Simulation summary

With PBEsol, we obtain for the trigonal Al2Ge2Nd (11-20) surface [P-3m1, trigonal] (6.3 Å film) a net moment of 0.68 μB per atom.

With HSE06+D3, we obtain for a sheet of Sb2SeTe2 [C2/m] (2 layers) a theoretical band gap of 0.75 eV. Measurements on bulk Sb2SeTe2 (alloy, R-3m) find a band gap of 0.38 eV (4.2 K, infrared transmission).

Calculations on the tetragonal Hf3Pd5 (1 1 0) surface [P4/mmm, tetragonal] (9.6 Å film) with WC yield a work function of 4.00 eV.

With r²SCAN, we obtain for an Ir dopant on a Ta site (Ir_Ta) (6-fold site) in ε-NTa [P-62m, hexagonal] (1 in 18) a substitution energy of 5.02 eV.

Calculations on Pt2Te3 [C2/m] with r²SCAN yield a theoretical band gap of 0.00 eV.

With mBEEF, we obtain for Cd substituting for Ag in K2AgSb [Cmcm] (1 in 8) (remark: doubtful: it includes the strain energy of another functional's geometry) a substitution energy of 0.83 eV.

Calculations on the orthorhombic ClErO3Se (0 1 0) surface [Pnma, orthorhombic] (10.4 Å film) with HSE06 yield an electron affinity of 2.86 eV.

Calculations on orthorhombic B3Co6GeHf3Si2 [Fmm2, orthorhombic] with HSE06 yield an energy of formation of -0.46 eV per atom.

Calculations on monoclinic AlAs3Ga2 [Cc, monoclinic] with PBEsol yield an energy of formation of -0.35 eV per atom.

With MS0, we obtain for a S dopant on a P site (S_P) in rhombohedral Ge2P2Sr [R-3m, rhombohedral] (1 in 14) a density of states within about 0.4 eV of the Fermi level of 0.185 states/eV per atom.

With LDA, we obtain for a neutral La vacancy (next to 3 Sb and 3 Te) in La6BiSb3Te2 [P-1] (36-atom cell) a density of states within about 0.4 eV of the Fermi level of 0.275 states/eV per atom.

Calculations on the tetragonal Al2BaS4 (1 0 0) surface [P4/nbm, tetragonal] (15.3 Å film) with LDA yield an electron affinity of 3.12 eV.

Calculations on hexagonal H3LaO3 with BLYP yield a theoretical band gap of 3.80 eV.

With PBEsol, we obtain for the monoclinic AgLa2Si (0 1 0) surface [P2_1/m, monoclinic] (6.6 Å film) a work function of 2.97 eV.

With SOGGA, we obtain for FeCuSb2Te2 [Pmc21] (remark: not the ground state) a density of states within about 0.4 eV of the Fermi level of 0.641 states/eV per atom, a spin polarisation near the Fermi level of -57.35 % and a largest spin moment on one atom of 2.351 μB.

With v2-sregTM, we obtain for a neutral Ga monovacancy (V_Ga) (7-fold site) in triclinic CaGa11Pd [P-1, triclinic] (26-atom cell) a density of states within about 0.4 eV of the Fermi level of 0.363 states/eV per atom.